DFT results

* monoclinic Ag2HgSiSeTe3 (Cm): HSE06 volume 30 Å³/atom
* LaSe2 (Immm): HSE06 calculated band gap 1.9 eV; vs expt.: LaSe2 (P21/c): band gap 1.06 eV (film, optical transmission)
* triclinic strontium calcium aluminum oxide SrCa3Al4O10 (P1): SevenNet-0 (machine-learned potential) formation energy -3.0 eV/atom
* tetragonal Li4SSe (P4/mmm), neutral selenium interstitial, supercell of 48 atoms: r²SCAN largest shift of a host atom 1.020 Å
* Ta6Co7 (R-3m), (10-11) surface, 12.3 Å film: PBEsol surface energy 3.4 J/m2
* tetragonal Ti-Ga compound Ti2Ga (I4/mmm): r²SCAN lattice constant a 3.186 Å, lattice constant c 9.559 Å
* orthorhombic Mn-Fe-Pt-Pd compound MnFe11Pt2Pd2 (Amm2): PBEsol density of states within about 0.4 eV of the Fermi level 1.193 states/eV per atom, spin polarisation near the Fermi level -28.16 %, largest spin moment on one atom 3.226 μB
* orthorhombic Sr2OBr2 (Ibam), phosphorus replacing oxygen, site fraction 1/6: r²SCAN+D3(BJ) net spin moment of the cell 1 μB